First-principles data

We ran r2SCAN on Mn3FeSi6 in P2 and found that its highest magnetic moment on any atom is 2.25 μB, its magnetisation μ0M is 0.02 T, its abs((N_↑ − N_↓)/(N_↑ + N_↓)) at EF is 7 % and its FM stabilisation energy against the most favourable competing order is -5 meV per magnetic atom.

We ran r2SCAN on tetragonal titanium manganese cobalt silicide (TiMnCoSi) in P4_2/mmc and found that its highest magnetic moment on any atom is 0.66 μB, its magnetisation μ0M is 0.00 T and its abs((N_↑ − N_↓)/(N_↑ + N_↓)) at EF is 100 %.

We ran r²SCAN+U on monoclinic barium gadolinium tungsten oxide (Ba2GdWO6) in C2/m and found that its highest magnetic moment on any atom is 6.83 μB, its magnetisation μ0M is 0.00 T and its FM stabilisation energy against the most favourable competing order is -13 meV per magnetic atom.

Experiment gives MgFe6Ge6 (P6/mmm) an ordered moment of 1.59 μB (for Fe, powder neutron diffraction). When hexagonal magnesium iron germanide (MgFe6Ge6) in P6/mmm is calculated with r2SCAN, the highest magnetic moment on any atom is 2.49 μB, the magnetisation μ0M is 0.00 T, the abs((N_↑ − N_↓)/(N_↑ + N_↓)) at EF is 0.0 % and the FM stabilisation energy against the most favourable competing order is -32 meV per magnetic atom.

We ran PBE on tetragonal gadolinium carbide (GdC2) in P4_2/mnm and found that its highest magnetic moment on any atom is 6.80 μB, its magnetisation μ0M is 0.00 T, its abs((N_↑ − N_↓)/(N_↑ + N_↓)) at EF is 0.0 % and its FM stabilisation energy against the most favourable competing order is -24 meV per magnetic atom.

When monoclinic sodium strontium nickel fluoride (Na2SrNiF6) in Pc is calculated with r2SCAN (remark: the magnetic order is undecided), the highest magnetic moment on any atom is 1.71 μB, the magnetisation μ0M is 0.18 T and the FM stabilisation energy against the most favourable competing order is 0.0 meV per magnetic atom.

We ran r²SCAN+U on FeGaO2F2 in I41md and found that its highest magnetic moment on any atom is 3.86 μB, its magnetisation μ0M is 0.00 T and its FM stabilisation energy against the most favourable competing order is -194 meV per magnetic atom.

When rhombohedral titanium iron silicide (TiFe6Si3) in R3m is calculated with r2SCAN (remark: the magnetic order is undecided), the highest magnetic moment on any atom is 2.83 μB, the magnetisation μ0M is 0.00 T, the abs((N_↑ − N_↓)/(N_↑ + N_↓)) at EF is 0.0 % and the FM stabilisation energy against the most favourable competing order is -1.8 meV per magnetic atom.

When triclinic lithium cadmium titanium chloride (LiCd13Ti6Cl38) in P1 is calculated with r²SCAN+U+rVV10 (remark: the magnetic order is undecided), the highest magnetic moment on any atom is 1.56 μB and the magnetisation μ0M is 0.01 T.

In the lab, CoLaO3 (phase not stated) shows a saturation moment per atom of 0.14 μB (epitaxial film under tensile strain). We ran PBE on cubic CoLaO3 in Pm-3m and found that its highest magnetic moment on any atom is 1.29 μB, its magnetisation μ0M is 0.31 T, its abs((N_↑ − N_↓)/(N_↑ + N_↓)) at EF is 84 % and its FM stabilisation energy against the most favourable competing order is 52 meV per magnetic atom.

We ran r2SCAN on tetragonal zirconium titanium silicide (ZrTiSi) in P4/nmm (remark: the magnetic order is undecided) and found that its highest magnetic moment on any atom is 0.63 μB, its magnetisation μ0M is 0.16 T, its abs((N_↑ − N_↓)/(N_↑ + N_↓)) at EF is 6 % and its FM stabilisation energy against the most favourable competing order is -0.6 meV per magnetic atom.

In the lab, Co3O5B (Pbam) shows an ordered moment of 3.8 μB (for Co, the largest of four cobalt sites, at a low temperature, by neutron diffraction). When monoclinic Co3O5B in P2/m is calculated with PBE+U (remark: the magnetic order is undecided), the highest magnetic moment on any atom is 2.54 μB, the magnetisation μ0M is 0.00 T and the FM stabilisation energy against the most favourable competing order is -15 meV per magnetic atom.

We ran r2SCAN on tetragonal Mn-Fe-Pt compound MnFePt2 in I4/mmm and found that its highest magnetic moment on any atom is 3.97 μB, its magnetisation μ0M is 0.11 T, its abs((N_↑ − N_↓)/(N_↑ + N_↓)) at EF is 28 % and its FM stabilisation energy against the most favourable competing order is -138 meV per magnetic atom.

We ran PBE on hexagonal scandium copper arsenide (Sc5CuAs3) in P6_3/mcm and found that its highest magnetic moment on any atom is 0.21 μB, its magnetisation μ0M is 0.00 T, its abs((N_↑ − N_↓)/(N_↑ + N_↓)) at EF is 0.0 % and its FM stabilisation energy against the most favourable competing order is 0.0 meV per magnetic atom.

We ran r²SCAN+U on monoclinic potassium copper cobalt fluoride (KCuCoF7) in Pc and found that its highest magnetic moment on any atom is 3.08 μB and its magnetisation μ0M is 0.00 T.

When tetragonal Co-Pd compound CoPd8 in I4/mmm is calculated with r2SCAN, the highest magnetic moment on any atom is 2.36 μB, the magnetisation μ0M is 0.42 T, the abs((N_↑ − N_↓)/(N_↑ + N_↓)) at EF is 48 % and the FM stabilisation energy against the most favourable competing order is 63 meV per magnetic atom.